Computed values

With PET-OMAD-S (machine-learned potential), we obtain for ordered Cd0.25Hg0.75Te (space group Pmn21, No. 31) (under biaxial strain of -2.25% in the (001) plane, other dimensions fixed) an energy relative to the unstrained cell of 10.61 meV/atom and a mean in-plane stress, positive in tension of -2.308 GPa.
Calculations on double perovskite barium magnesium tungstate with r2SCAN yield an energy of formation of -3.0 eV/atom.
With r2SCAN+D3(BJ), we obtain for carbon dioxide (CO2) (space group C2/c, No. 15) (remark: doubtful) a lattice constant a of 6.101 Å and a lattice constant c of 5.028 Å.
Calculations on SrLiP (space group P63/mmc, No. 194) (in the unit cell of SrLiAs) with MACE-MPA-0 (machine-learned potential) yield an elastic constant C44 of 25.99 GPa, a Poisson's ratio (Hill average) of 0.211, a longitudinal speed of sound in a polycrystal of 4.986 km/s, a transverse speed of sound in a polycrystal of 3.019 km/s and an elastic Debye temperature of 344.9 K.
Calculations on IrIn2BiO8 (space group Cmmm, No. 65) (under biaxial strain of -0.8% in the (001) plane) with vdW-DF2 yield a density of states within about 0.4 eV of the Fermi level of 0.260 states/eV per atom, a spin polarisation near the Fermi level of 16.78 % and a largest spin moment on one atom of 0.808 μB.
With r2SCAN+rVV10, we obtain for Rb2Sc2Bi2S (space group I4/mmm, No. 139) an energy of formation of -1.2 eV/atom.
Calculations on C16H22O8 (space group P-1, No. 2) (P = 2 GPa) with PET-OMat-S+D3(BJ) (machine-learned potential) yield a volume of 8 Å³/atom. Experiment gives C16H22O8 (P-1) at ambient pressure a volume of 9.77 Å³/atom (293 K, diffraction).
With HSE06, we obtain for LiFeO2 (space group I41/amd) (spins up-down-up-down) (remark: doubtful) a largest spin moment on one atom of 4.224 μB. Measurements on LiFeO2 (tetragonal, I41/amd) find an ordered moment of 4.5 μB (for Fe, 77 K).
Calculations on Mg2C3 (space group Pnnm) with HSEsol yield a calculated band gap of 2.4 eV.
Calculations on NaSr2Fe2N3 (space group Cc, No. 9) (in the unit cell of NaBa2Fe2N3) with PBEsol+DMFT yield a largest lasting moment of a d shell in the paramagnet of 2.944 μB and a largest instantaneous moment of a d shell of 3.152 μB.
With rev-vdW-DF2, we obtain for ZrMo2O8 (space group P-3m1) (+2% uniaxial strain along [1-100]) a volume of 16 Å³/atom. In the lab, unstrained ZrMo2O8 (C2/c) shows a volume of 13.00 Å³/atom (diffraction).
Calculations on Y4Al3N7 (space group R3m, No. 160) with HSE06 yield a mean electron mass of 0.35 m_e.
Calculations on Sr2HgGe (space group P4/mmm) (P4/mmm order with 67% unlike pairs) with PET-OMAD-S (machine-learned potential) yield a bulk modulus of 35 GPa.
Calculations on NbMnNiAl (space group F-43m, No. 216) with PBEsol (remark: without LO-TO splitting) yield a top optical phonon of 319 cm-1.
With BEEF-vdW, we obtain for GeSnS2Te2 (space group P-3m1) a volume of 26 Å³/atom.
With r2SCAN+rVV10, we obtain for ZrSn3S7Te (space group P3m1, No. 156) (uniaxial strain ∥ [1-100]: -0.8%) a lattice constant a of 3.692 Å, a lattice constant c of 24.36 Å, a density of 4.591 g/cm³, a mean distance to the nearest neighbour of 2.599 Å, a shortest distance from Sn to its first shell of neighbours of 2.572 Å and a longest distance from Sn to its first shell of neighbours of 2.595 Å.
With PBEsol, we obtain for NbW3Ni4Ge4 (space group Pm, No. 6) (under biaxial strain of +1.5% in the (001) plane) a volume of 14 Å³/atom.
With WC, we obtain for LaSH (space group P-6m2, No. 187) (P = 3 GPa) a hole mass (harmonic mean over directions) of 0.417 m_e.
With r2SCAN, we obtain for Zr2Cr2AlC3 (space group P63/mmc, No. 194) a density of states within about 0.4 eV of the Fermi level of 0.306 states/eV per atom, a spin polarisation near the Fermi level of 30.28 % and a largest spin moment on one atom of 2.225 μB.
Calculations on YNi2Zn (space group Pmma) with r2SCAN yield a longest distance from Ni to its first shell of neighbours of 2.893 Å.
Calculations on copper(I) orthovanadate (Cu3VO4) (space group I-42m, No. 121) with PBEsol+DMFT yield a largest lasting moment of a d shell in the paramagnet of 0.026 μB and a largest instantaneous moment of a d shell of 1.593 μB.
Calculations on AgAlSnTe4 (space group I-4, No. 82) with MACE-MPA-0 (machine-learned potential) yield a bulk modulus of 25 GPa.
With HSEsol, we obtain for ZrTaHf6 (space group Amm2, No. 38) a density of states within about 0.2 eV of the Fermi level of 0.635 states/eV per atom.
Calculations on C4HClN2S2 (space group P21/c) (at 1.5 GPa) with r2SCAN+D3(BJ) yield a volume of 15 Å³/atom. Experimentally, C4HClN2S2 (P21/c) at ambient pressure has a volume of 16.40 Å³/atom (100 K, diffraction).